{"formula": "(100) orthorhombic Al3As2Sb surface", "sg": "Pmn21", "case": "12.4 Å thick film", "xc": "sX-LDA", "ionization energy [eV]": 5.67}
{"formula": "trigonal ordered Ta0.5Nb0.5W1.75Mo0.25", "sg": "P3m1", "case": "neutral W vacancy (next to 4 Ta and 4 W), 36-atom supercell, referenced to the pure elements", "xc": "HSE06", "remark": "doubtful: it includes the strain energy of another functional's geometry", "formation energy [eV]": 4.60}
{"formula": "orthorhombic TaVO5", "sg": "Pnma", "measured": "a = 11.86, b = 5.516, c = 6.928 Å (diffraction, on the paper's own axes)", "xc": "r²SCAN", "lattice constant a [Å]": 11.91, "lattice constant b [Å]": 5.559, "lattice constant c [Å]": 6.985}
{"formula": "W4Mo2C3", "sg": "Cm", "case": "neutral W vacancy (site 1 of 3), 27-atom cell, from the pure elements", "xc": "PET-OMAD-S (machine-learned potential)", "formation energy [eV]": 2.35}
{"formula": "CoPt5", "case": "(110) surface slab, t_film ≈ 8 Å, surface ∥ parent {100}_cubic", "xc": "PBEsol", "density of states within about 0.2 eV of the Fermi level [states/eV per atom]": 1.350, "spin polarisation near the Fermi level [%]": -12.67, "largest spin moment on one atom [μB]": 2.080}
{"formula": "tetragonal YTaCo4B4", "sg": "P4/mmm", "case": "neutral Co vacancy, 40-atom supercell", "xc": "PBEsol", "density of states within about 0.4 eV of the Fermi level [states/eV per atom]": 0.564}
{"formula": "InGaSe2", "sg": "P-6m2", "case": "neutral In vacancy (next to 1 In and 3 Se), 48-atom cell", "xc": "rVV10", "remark": "doubtful", "net spin moment of the cell [μB]": 0.333, "largest spin moment on one atom [μB]": 0.023}
{"formula": "monoclinic Ba2VO4", "sg": "P21/c", "case": "P-on-O substitution (site 3 of 4), substitution level 1/16", "xc": "B3PW91", "remark": "doubtful", "theoretical widest gap near the Fermi level [eV]": 2.248}
{"formula": "(11-20) trigonal AuCu5Sn6 surface", "sg": "P-31m", "case": "3.6 Å thick film", "xc": "BLYP", "work function [eV]": 3.84}
{"formula": "(100) tetragonal Y4AsTe3 surface", "sg": "I4/mmm", "case": "15.0 Å thick film", "xc": "r2SCAN+SOC", "density of states within about 0.2 eV of the Fermi level [states/eV per atom]": 0.441}
{"formula": "orthorhombic K3YB2O6", "sg": "Pnnm", "case": "P-on-O substitution (site 2 of 2), substitution level 1/24", "xc": "DD-RSH-CAM", "remark": "doubtful", "theoretical widest gap near the Fermi level [eV]": 4.217}
{"formula": "TiCrIr6", "sg": "P-6m2", "case": "neutral Cr-on-Ir antisite (site 2 of 2), 24-atom cell", "xc": "r2SCAN+rVV10", "spin polarisation near the Fermi level [%]": 12.33, "largest spin moment on one atom [μB]": 2.552}